hexagonal germania (P6_3/mmc, hexagonal)
functional: r2SCAN
volume: 20.8 Å³/atom
experiment: GeO2 (P42/mnm): volume 9.21 Å³/atom (diffraction)

rhombohedral As3 Bi1 Mg6 (R-3m, rhombohedral), (0001)-plane biaxial strain: -1.5%
functional: PET-OMat-S (machine-learned potential)
volume: 25.4 Å³/atom

Sn2GeTe3 (P-3m1)
functional: PBE
volume: 31.0 Å³/atom

tetragonal zinc germanium arsenide (P-4m2, tetragonal)
functional: r2SCAN
volume: 22.4 Å³/atom
experiment: ZnGeAs2 (I-42d): volume 22.40 Å³/atom (diffraction)

trigonal S3 Se1 Ta1 W1 (P3m1, trigonal)
functional: PBE+D3(BJ)
volume: 18.7 Å³/atom

In3GaSe3S (P3m1)
functional: PBE+D3(BJ)
volume: 27.3 Å³/atom

hexagonal Cu1 Ti1 (P-6m2, hexagonal)
functional: LDA
volume: 13.1 Å³/atom
experiment: Cu1 Ti1 (P4/mmm): volume 14.08 Å³/atom (diffraction)

monoclinic O8 Si2 Sn1 Ti1 (Pm, monoclinic)
functional: PBE
volume: 9.9 Å³/atom

tetragonal lithium gallate (P4/mmm, tetragonal)
functional: PBE
volume: 8.7 Å³/atom
experiment: LiGaO2 (Pna21): volume 10.75 Å³/atom (diffraction)

tetragonal Al2 Ga1 P3 (I-4m2, tetragonal)
functional: PBE
volume: 21.1 Å³/atom

rhombohedral Co3 Pd1 Si8 (R-3m, rhombohedral), external pressure of 7.5 GPa
functional: SevenNet-0 (machine-learned potential)
volume: 13.1 Å³/atom

orthorhombic Ag2 Ga1 In1 S4 (Ama2, orthorhombic)
functional: PBE
volume: 23.9 Å³/atom

zinc-blende silicon carbide
functional: LDA
volume: 10.2 Å³/atom
experiment: volume 10.35 Å³/atom (diffraction)

fcc copper
functional: optB88-vdW
volume: 12.0 Å³/atom
experiment: volume 11.81 Å³/atom (diffraction)

δ′-NbN (P63/mmc), +2% uniaxial strain along [0001]
functional: r2SCAN
volume: 11.0 Å³/atom
experiment: unstrained NbN (P63/mmc): volume 10.55 Å³/atom (diffraction)

orthorhombic sodium scandium tetrafluoride (Cmmm, orthorhombic), external pressure of 1 GPa
functional: PBEsol
volume: 13.6 Å³/atom
experiment: NaScF4 (P31) at ambient pressure: volume 12.50 Å³/atom (293 K, diffraction)

orthorhombic Gd2 P6 Pd6 Sr1 (Immm, orthorhombic)
functional: PBE+U
volume: 17.3 Å³/atom

Lu2Si2O7 (Fd-3m), +0.5% uniaxial strain along [110]
functional: r2SCAN
volume: 9.9 Å³/atom
experiment: unstrained Lu2Si2O7 (C2/m): volume 12.51 Å³/atom (293 K, diffraction)

tetragonal Br2 Cd1 Cs1 I1 (P4/mmm, tetragonal)
functional: PET-OMAD-S (machine-learned potential)
volume: 35.6 Å³/atom

rutile manganese dioxide
functional: PBEsol
remark: not the ground state
volume: 9.2 Å³/atom
experiment: volume 9.26 Å³/atom (diffraction)

Al2NP (P3m1), -4.5% biaxial strain in the (0001) plane
functional: r2SCAN
volume: 13.9 Å³/atom

tetragonal H1 I1 K1 Li1 (P4mm, tetragonal), (100)-plane biaxial strain: +1.5%
functional: PBE+D3(BJ)
volume: 26.9 Å³/atom

orthorhombic Ge6 Nb1 Ta2 (C222, orthorhombic), (010)-plane biaxial strain: +1%
functional: PET-OMat-S (machine-learned potential)
volume: 16.7 Å³/atom

monoclinic Co1 Ge2 Ni3 Si2 (Pm, monoclinic)
functional: PET-OMat-S (machine-learned potential)
volume: 12.8 Å³/atom

orthorhombic Ca1 Pb1 Pd2 Zr1 (Cmmm, orthorhombic), external pressure of 2 GPa
functional: PET-OMAD-S (machine-learned potential)
volume: 20.2 Å³/atom

trigonal Ga1 In1 N2 (P3m1, trigonal)
functional: PBE+D4
volume: 13.7 Å³/atom

SnMoSe4 (P-3m1)
functional: rev-vdW-DF2
volume: 23.1 Å³/atom

rhombohedral Au7 Rb4 Sn2 (R-3m, rhombohedral)
functional: r2SCAN
volume: 30.5 Å³/atom
experiment: volume 29.88 Å³/atom (diffraction)

Al2O3 (R3m)
functional: SevenNet-l3i5+D3(BJ) (machine-learned potential)
volume: 9.1 Å³/atom
experiment: Al2O3 (R-3c): volume 8.47 Å³/atom (diffraction)

hexagonal Ag1 N4 Sc2 Ti1 (P-6m2, hexagonal)
functional: PBEsol
volume: 12.7 Å³/atom

orthorhombic Hg2 S3 Se1 Zn2 (Pmm2, orthorhombic), under uniaxial strain of -0.8% in the [100] direction
functional: PBE
volume: 24.1 Å³/atom

monoclinic Al2 N6 Sc3 Y1 (Cm, monoclinic)
functional: PBE
volume: 11.5 Å³/atom